Computed values

compound, space group, case, functional, remark, result, experiment
Ba2BiTaO6, Pmm2, +3% uniaxial strain along [001], AM05, -, "energy relative to the unstrained cell 1.189 meV/atom; uniaxial stress, positive in tension 0.916 GPa", -
BeCdSeTe, "Pmm2, no. 25", -, LDA, -, computed smallest direct gap 1.006 eV, -
WNbS2Te2, "P3m1, no. 156", +1.5% uniaxial strain parallel to [11-20], PBE+D3(BJ), -, mean transverse strain -0.286 %, -
cubic SnK2Br6, "Fm-3m, no. 225", -, PBEsol, doubtful, mean electronic relative permittivity 3.671; long-wavelength refractive index (mean over directions) 1.916, -
AuCrO2, R-3m, -, PBEsol, not the ground state, magnetic moment 0.75 μB per atom, -
3R-MoS2, R3m, -, r2SCAN+rVV10, -, volume 18.0 Å³ per atom, volume 17.73 Å³/atom (diffraction)
Ag2LaLi, "P4/mmm, no. 123", -0.8% uniaxial strain parallel to [110], PW91, -, volume 23.6 Å³ per atom, -
β-InSe, "P63/mmc, no. 194", -, LDA, -, volume 28.0 Å³ per atom, -
AuCs2F4, "I4/mmm, no. 139", -, PET-MAD-S 1.6 (machine-learned potential), -, elastic constant C11 33.58 GPa; elastic constant C12 34.38 GPa; elastic constant C13 19.50 GPa; elastic constant C33 68.33 GPa; elastic constant C44 6.61 GPa, -
InTaS2, "P-6m2, no. 187", -, PBE, -, volume 21.6 Å³ per atom, -
ScAlO3, C2/c, at 8 GPa, TPSS, -, computed smallest direct gap 4.184 eV, -
Mo4S5SeTe2, "P3m1, no. 156", 4 GPa, PBE+D3(BJ), doubtful, density of states within about 0.4 eV of the Fermi level 0.115 states/eV per atom, -
As4S3Se3, -, 2D sheet, PW91, -, computed band gap 0.72 eV, -
zinc blende SiGe, -, -, optB88-vdW, -, bulk modulus 71 GPa, -
Zr2SnBaO6, "Pmm2, no. 25", -3.6% biaxial strain parallel to (010), MACE-MPA-0 (machine-learned potential), -, volume 14.7 Å³ per atom, -
Sr2TiSnO6, Fm-3m, -, LDA, -, computed band gap 3.14 eV, -
Al3In2NSb4, "R3m, no. 160", -, BLYP, -, density of states within about 0.2 eV of the Fermi level 0.141 states/eV per atom, -
Ga2SeS, "P3m1, no. 156", "P3m1 ordering, 17% unlike pairs", PET-OMat-S+D3(BJ) (machine-learned potential), -, energy relative to the P-6m2 order with 33% unlike pairs -0.115 meV/atom, -
VInSe4, "P21/c, no. 14", -0.5% uniaxial strain parallel to [010], PBEsol, -, magnetic moment 0.24 μB per atom, -
GaInN2, "R-3m, no. 166", -, PBE, -, computed band gap 0.60 eV, "In0.5Ga0.5N (alloy, wurtzite, P63mc): band gap 1.75 eV (film, 295 K, optical absorption)"
MoMnPb2O6, "C2/m, no. 12", -, PBE+U, -, largest spin moment on one atom 4.590 μB, -
Cd4S3Se, P3m1, -0.5% biaxial strain in the (0001) plane, PBE, -, strain normal to the (0001) plane 0.432 %, -
wurtzite HgTe, -, +2.4% biaxial (11-20) strain at constant perpendicular cell length, Stillinger-Weber (force field), without LO-TO splitting, highest zone-center phonon 163 cm⁻¹, "HgTe (zinc blende, F-43m): highest zone-centre phonon 116 cm⁻¹ (film, 1.5 K, resonant Raman scattering)"
Ru4NbTaSc2Si4, "Pm, no. 6", shear strain of +1.12% between the [001] and [100] directions, PBE, -, density of states within about 0.4 eV of the Fermi level 0.571 states/eV per atom; energy relative to the unstrained cell 0.509 meV/atom; shear stress 0.927 GPa, -
In2SeS, "P-6m2, no. 187", +1.5% biaxial strain parallel to (0001), GW (G0W0@PBE), -, computed smallest direct gap 0.760 eV, -
Ga3As2Sb, "P3m1, no. 156", -, LDA, -, shear modulus (Hill average) 38.59 GPa; Young's modulus (Hill average) 96.82 GPa; elastic constant C11 121.1 GPa; elastic constant C12 41.88 GPa; elastic constant C13 32.46 GPa; elastic constant C33 135.2 GPa, -
K3TeF, "Pm-3m, no. 221", -1.2% biaxial strain parallel to (001), PBE+D3(BJ), -, electron effective mass 0.28 electron masses, -
SnLi4S3O, "Cmc21, no. 36", -, HSE06@PBE, -, computed band gap 2.75 eV, -
SnSiGe2, "I-42d, no. 122", +1% uniaxial strain parallel to [001], PET-MAD-S 1.6 (machine-learned potential), -, lowest optical phonon at the zone centre (negative if imaginary) 72.16 cm⁻¹, -
Be4TeO7, F-43m, -, GW (G0W0@PBEsol), -, computed band gap 4.07 eV, -
tetragonal SrC2, "I4/mmm, no. 139", "+3% [110] uniaxial strain, lateral dimensions fixed", PBEsol, -, "energy relative to the unstrained cell 4.694 meV/atom; uniaxial stress, positive in tension 2.557 GPa", -
Ni2InBi, Pmn21, +3% biaxial strain in the (010) plane, PET-OMAD-S (machine-learned potential), -, volume 17.2 Å³ per atom, -